Lu2OSeF2 (space group R-3m) by r2SCAN => cell length a 3.832 Å, c-axis length 41.75 Å, mass per unit volume 9.063 g/cc, avg. NN distance rNN 2.333 Å
N3Cl (space group Cmc21), pressure: 4 GPa by HSE06+D3 => cell length a 5.316 Å, length of lattice vector b 11.21 Å, c-axis length 3.855 Å, mass per unit volume 2.239 g/cc, avg. NN distance rNN 1.301 Å, shortest Cl nearest-neighbour distance 1.713 Å
TlInCl3 (space group R3), (0001) biaxial strain, ε = +0.75% by PBEsol => cell length a 7.608 Å, c-axis length 18.62 Å, mass per unit volume 4.543 g/cc, avg. NN distance rNN 2.709 Å, shortest Cl nearest-neighbour distance 2.518 Å, largest Cl–ligand distance in the first coordination shell 2.558 Å
GaAl2N3 (space group P-3m1) by r2SCAN => cell length a 2.898 Å, c-axis length 7.107 Å, mass per unit volume 5.322 g/cc, avg. NN distance rNN 2.039 Å, shortest Ga nearest-neighbour distance 2.088 Å, largest Ga–ligand distance in the first coordination shell 2.088 Å
AlSiP (space group R3m), (11-20) biaxial strain, ε = +0.75% by r2SCAN => cell length a 3.870 Å, c-axis length 28.87 Å, mass per unit volume 2.302 g/cc, avg. NN distance rNN 2.345 Å, shortest Si nearest-neighbour distance 2.296 Å, largest Si–ligand distance in the first coordination shell 2.501 Å
CdGa2O4 (space group P-42m), (001) biaxial strain, ε = +2.4% by r2SCAN => cell length a 4.440 Å, c-axis length 5.107 Å, mass per unit volume 5.209 g/cc, avg. NN distance rNN 1.911 Å, shortest O nearest-neighbour distance 1.864 Å, largest O–ligand distance in the first coordination shell 1.864 Å [expt.: unstrained CdGa2O4 (spinel, Fd-3m): density = 6.62 g/cm³ (X-ray density)]
Li2TlPO4 (space group I-42m) by HSE06 => cell length a 5.270 Å, c-axis length 7.279 Å, mass per unit volume 5.145 g/cc, avg. NN distance rNN 1.839 Å, shortest O nearest-neighbour distance 1.549 Å, largest O–ligand distance in the first coordination shell 1.549 Å
YScAu2Ge2 (space group P3m1), (0001) biaxial strain, ε = +1.6% by r2SCAN => cell length a 4.444 Å, c-axis length 7.065 Å, mass per unit volume 9.249 g/cc, avg. NN distance rNN 2.740 Å, shortest Sc nearest-neighbour distance 2.883 Å, largest Sc–ligand distance in the first coordination shell 3.540 Å
Mg2Al2S2Se3 (space group P-3m1) by HSE06+D3 => cell length a 3.803 Å, c-axis length 15.79 Å, mass per unit volume 3.389 g/cc, avg. NN distance rNN 2.371 Å
Al5Sb3Te3 (space group Pmm2) by HSE06 => cell length a 4.294 Å, length of lattice vector b 12.89 Å, c-axis length 6.157 Å, mass per unit volume 4.304 g/cc, avg. NN distance rNN 2.625 Å
Cu2ZnSiS2Se2 (space group C2) by HSE06 => cell length a 12.11 Å, length of lattice vector b 5.389 Å, c-axis length 5.397 Å, mass per unit volume 4.637 g/cc, avg. NN distance rNN 2.254 Å, β angle of the conventional unit cell 115.9 degrees
ordered Mg0.5Zn0.5S0.5Se0.5 (space group P-4m2) by r2SCAN => cell length a 4.001 Å, c-axis length 11.36 Å, mass per unit volume 3.665 g/cc, avg. NN distance rNN 2.424 Å, shortest Se nearest-neighbour distance 2.455 Å, largest Se–ligand distance in the first coordination shell 2.545 Å
MgCu2SnSSe3 (space group Cm) by r2SCAN => cell length a 8.094 Å, length of lattice vector b 8.106 Å, c-axis length 6.928 Å, mass per unit volume 4.842 g/cc, avg. NN distance rNN 2.383 Å, β angle of the conventional unit cell 125.6 degrees
Be2Hg2ZnS5 (space group I-4m2), [110] axis strained uniaxially by -2.4% by r2SCAN => cell length a 3.701 Å, c-axis length 28.39 Å, mass per unit volume 5.510 g/cc, avg. NN distance rNN 2.278 Å, shortest Hg nearest-neighbour distance 2.536 Å, largest Hg–ligand distance in the first coordination shell 2.538 Å
ordered W0.5Mo0.5Si0.5Ge1.5 (space group Cm) by r2SCAN => cell length a 8.737 Å, length of lattice vector b 3.291 Å, c-axis length 6.591 Å, mass per unit volume 9.949 g/cc, avg. NN distance rNN 2.634 Å, β angle of the conventional unit cell 112.2 degrees
ordered FrBr0.75I0.25 (space group Cmmm) by r2SCAN => cell length a 10.74 Å, length of lattice vector b 15.19 Å, c-axis length 5.367 Å, mass per unit volume 4.774 g/cc, avg. NN distance rNN 3.753 Å
ε-Bi2O3 by r2SCAN (remark: doubtful: two programs disagree under PBEsol) => cell length a 5.113 Å [expt.: a = 4.955, b = 12.73, c = 5.585 Å (293 K, diffraction, on the paper's own axes)]
SnSe (space group I4/mmm), pressure: 2 GPa by r2SCAN+rVV10 => cell length a 4.168 Å, c-axis length 12.37 Å, mass per unit volume 6.111 g/cc, avg. NN distance rNN 2.720 Å [expt.: SnSe (orthorhombic, Pnma) at ambient pressure: density = 6.18 g/cm³]
α-Mg2C3 by r2SCAN => cell length a 5.263 Å, length of lattice vector b 6.402 Å, c-axis length 3.718 Å, mass per unit volume 2.244 g/cc, avg. NN distance rNN 1.671 Å, shortest C nearest-neighbour distance 1.323 Å [expt.: a = 5.279 Å (powder X-ray diffraction, on the paper's own axes), density = 2.21 g/cm³ (X-ray density)]
ordered Sc0.375In0.375Ga0.25N (space group P2/m), (010) biaxial strain, ε = +2.4% by r2SCAN => cell length a 5.613 Å, length of lattice vector b 6.293 Å, c-axis length 5.678 Å, mass per unit volume 6.435 g/cc, avg. NN distance rNN 2.218 Å, shortest Sc nearest-neighbour distance 2.217 Å
Be4IrAl (space group F-43m) by r2SCAN => cell length a 6.094 Å, mass per unit volume 7.490 g/cc, avg. NN distance rNN 2.277 Å
MgHgGe2As4 (space group I-4) by r2SCAN => cell length a 5.963 Å, c-axis length 11.24 Å, mass per unit volume 5.568 g/cc, avg. NN distance rNN 2.490 Å, shortest As nearest-neighbour distance 2.443 Å, largest As–ligand distance in the first coordination shell 2.654 Å
2H-MoTe2, [1-100] axis strained uniaxially by -1% by r2SCAN+rVV10 => cell length a 3.518 Å, c-axis length 14.21 Å, mass per unit volume 7.611 g/cc, avg. NN distance rNN 2.713 Å, shortest Te nearest-neighbour distance 2.713 Å, largest Te–ligand distance in the first coordination shell 2.721 Å [expt.: unstrained MoTe2 (2H, P63/mmc): a = 3.518, c = 13.974 Å (literature diffraction data); unstrained MoTe2 (P63/mmc): density = 7.7 g/cm³]
Lu2S3 (space group R-3) by r2SCAN => cell length a 6.697 Å, c-axis length 18.94 Å, mass per unit volume 6.041 g/cc, avg. NN distance rNN 2.643 Å [expt.: Lu2S3 (rhombohedral, R-3c): density = 6.26 g/cm³ (298 K)]